Simulation summary

Calculations on CdZn2O3 in No. 36 with PET-MAD-S 1.6 (machine-learned potential) yield an atomic volume of 13 Å3/atom.

Calculations on TiIrCoAl in No. 99 with GGA-PBEsol yield an atomic volume of 13 Å3/atom.

With GGA-PBEsol, we obtain for AlB2-type HfB2 in No. 191 (biaxial ε∥ = +0.8%, (0001) plane) an atomic volume of 10 Å3/atom. As measured, unstrained HfB2 (P6/mmm) has a volume of 9.90 Å³/atom (diffraction).

Calculations on NbReS2Se2 in No. 187 (at 6 GPa) with PBE+D3(BJ) yield an atomic volume of 17 Å3/atom.